{"compound": "CSi7", "space_group": "R3", "system": "+0.8% biaxial strain in the (0001) plane", "method": "Tersoff (force field)", "total energy per atom referenced to zero strain [meV atom⁻¹]": 1.179, "mean in-plane normal stress in the tension-positive convention [GPa]": 1.514}
{"compound": "Ru₂NiAl₃", "space_group": "Pmmm, no. 47", "method": "rev-vdW-DF2", "remark": "doubtful: it includes the strain energy of another functional's geometry", "formation energy from the elements [eV/atom]": -0.71}
{"compound": "LaNiLi", "space_group": "P6̄2m, no. 189", "system": "under uniaxial strain of -1.2% in the [0001] direction", "method": "DFT (PBEsol)", "mean density of states in a window of roughly ±0.2 eV centred on EF [states/eV per atom]": 0.627}
{"compound": "TbV₂Fe₁₀", "space_group": "Immm, no. 71", "method": "DFT (PBE)", "lattice parameter a [Å]": 4.674, "lattice parameter b [Å]": 8.436, "c-axis lattice parameter [Å]": 8.512}
{"compound": "monoclinic WO3", "space_group": "P21/c", "method": "HSE06 hybrid DFT", "theoretical E_gap [eV]": 2.54, "measured": "band gap = 2.7 eV"}
{"compound": "L12 Ni₃Fe", "method": "r2SCAN meta-GGA", "atomic volume [Å3/atom]": 10.8, "measured": "volume = 11.14 Å³/atom (diffraction)"}
{"compound": "CrReO₆", "space_group": "P4/mmm, no. 123", "system": "external pressure of 10 GPa", "method": "r2SCAN meta-GGA", "atomic volume [Å3/atom]": 11.9}
{"compound": "MoSSe", "space_group": "P6̄m2, no. 187", "system": "(0001) plane strained biaxially by +1.5%", "method": "SevenNet-0+D3(BJ) (machine-learned potential)", "atomic volume [Å3/atom]": 18.9}